Within r2SCAN, Mg3Cd3S5Se [#156] is found to have a volume per atom of 24.6 Å³ per atom.

Within r2SCANh, PdNiF6 [#148] is found to have a computed energy band gap of 2.93 eV.

Within HSE06, WMoSi2C4 [#156] (-1% [0001] uniaxial strain) is found to have a density of electronic states g(E) within roughly 0.2 eV on either side of the Fermi level of 0.274 states/eV per atom, a ΔE vs. the undeformed cell of 1.792 meV per atom and a uniaxial tensile stress (negative in compression) of -4.670 GPa.

Within PBEsol, SrCaLi2HfSe5 [#8] is found to have a bulk modulus K of 47 GPa.

Within HISS, NbCr3C4 [#221] is found to have a computed energy band gap of 0.00 eV.

Sr2Co3O5 [#71] was studied in PBEsol, where its formation enthalpy equals -1.56 eV/atom.

CuBC4N4 [#215] (-4.5% [001] uniaxial strain) was studied in HSEsol, where its wavenumber of the lowest-lying optical phonon at the Brillouin zone centre (negative if imaginary) equals 84.15 cm^-1.

GeSiC [#156] (9 GPa) was studied in PBEsol, where its wavenumber of the lowest-lying optical phonon at the Brillouin zone centre (negative if imaginary) equals 67.96 cm^-1.

Within LDA, AgInSe2O8 [#12] is found to have a computed minimum vertical band gap of 1.031 eV.

Li2O [Fm-3m] (+2.4% biaxial strain in the (110) plane) was studied in PET-MAD-S 1.6+D3(BJ) (machine-learned potential), where its volume per atom equals 8.0 Å³ per atom. In the lab, unstrained Li2O (Fm-3m) shows a volume of 8.18 Å³/atom (diffraction).

Zr3SiO [Cmcm] was studied in r2SCAN, where its formation enthalpy equals -1.65 eV/atom.

AgInTe2 [R3m] was studied in r2SCAN, where its volume per atom equals 34.3 Å³ per atom. As measured, AgInTe2 (I-42d) has a volume of 33.02 Å³/atom (diffraction).

SrAuSb [#187] was studied in vdW-DF-cx (remark: doubtful: it includes the strain energy of another functional's geometry), where its formation enthalpy equals -0.88 eV/atom.

Within PBEsol+D3(BJ), Mg4CdZnS6 [#10] is found to have a formation enthalpy of -1.42 eV/atom.

CaZn4S5 [#119] was studied in r2SCAN, where its theoretical density equals 3.569 g/cm³, its average nearest-neighbour interatomic distance equals 2.381 Å, its a equals 3.901 Å, its lattice parameter c equals 28.25 Å and its mean distance d_avg of the 4 nearest atoms from the S site equals 2.413 Å.

Within r2SCAN0, ZrHf2SSe5 [#156] (-1% [11-20] uniaxial strain) is found to have a computed energy band gap of 1.83 eV.

Within PBEsol, FeIr4 [R-3m] is found to have a volume per atom of 13.6 Å³ per atom.

Be2Ta [#191] was studied in r2SCAN, where its density of electronic states g(E) within roughly 0.2 eV on either side of the Fermi level equals 0.293 states/eV per atom, its average Fermi velocity equals 5.891 10⁵ m/s, its polarization-averaged intraband plasma energy equals 5.088 eV, its basal-plane Drude plasma energy ħω_p equals 3.708 eV, its ħω_p,c equals 7.083 eV and its directionally averaged resistivity–mean free path product equals 12.05 10⁻¹⁶ Ω m².

InGa3O6 [#8] was studied in DD-r2SCANH, where its computed energy band gap equals 4.96 eV. Measurements on (In0.25Ga0.75)2O3 (alloy) find a band gap of 4.55 eV (PLD film).

Within LAK, L10 CoPt (+1.2% [110] uniaxial strain) is found to have a total magnetic moment per atom of 1.24 μB/atom. Experimentally, unstrained CoPt (P4/mmm) has a net moment of 1.2 μB/atom.

ScVO4 [#13] (12 GPa) was studied in HSEsol, where its computed energy band gap equals 3.32 eV. Experimentally, ScVO4 (I41/amd) at ambient pressure has an optical gap of 3.49 eV (77 K, lowest band of the luminescence excitation spectrum).

Within r2SCAN-L, SrZnSi [#194] is found to have a volume per atom of 23.6 Å³ per atom.

hexagonal Sc3In was studied in PBEsol, where its volume per atom equals 22.3 Å³ per atom. In experiments on it, the volume is 23.13 Å³/atom (diffraction).

Within PBEsol, SrSnCl6 [#225] is found to have a bulk modulus K of 25 GPa.

Within EAM (force field), Zr2AgAl [#123] (+0.5% [110] uniaxial strain) (remark: without LO-TO splitting) is found to have a top zone-centre optical mode of 233 cm^-1.

Al3BP3As [Pmm2] was studied in WC, where its computed minimum vertical band gap equals 0.704 eV.

Within PBEsol, beta-CoAl ([110], [001] shear strain component = +2.4%) is found to have a density of electronic states g(E) within roughly 0.2 eV on either side of the Fermi level of 0.483 states/eV per atom, an average Fermi velocity of 3.083 10⁵ m/s, a ΔE vs. the undeformed cell of 3.111 meV per atom and a shear stress of 3.684 GPa.

post-perovskite MgGeO3 [#63] was studied in r2SCAN-L, where its volume per atom equals 9.2 Å³ per atom. Measurements on MgGeO3 (C2/c) find a volume of 10.88 Å³/atom (293 K, diffraction).

OsHBr6 [#12] (2 GPa) was studied in HSE06+D3(BJ), where its computed energy band gap equals 1.10 eV.

CuF3 [R-3c] (+1.2% biaxial strain in the (10-10) plane) was studied in PET-OMAD-S+D3(BJ) (machine-learned potential), where its wavenumber of the lowest-lying optical phonon at the Brillouin zone centre (negative if imaginary) equals 111.3 cm^-1.

ScGaAlN3 [P3m1] (-1.5% biaxial strain in the (0001) plane) was studied in r2SCAN, where its ΔE vs. the undeformed cell equals 8.628 meV per atom and its average in-plane stress (σxx + σyy)/2 (tensile > 0) equals -9.486 GPa.

Within r2SCAN, NbPtAl2 [#123] (+0.75% [001] uniaxial strain) is found to have a ⟨ε⊥⟩ of -0.293 %.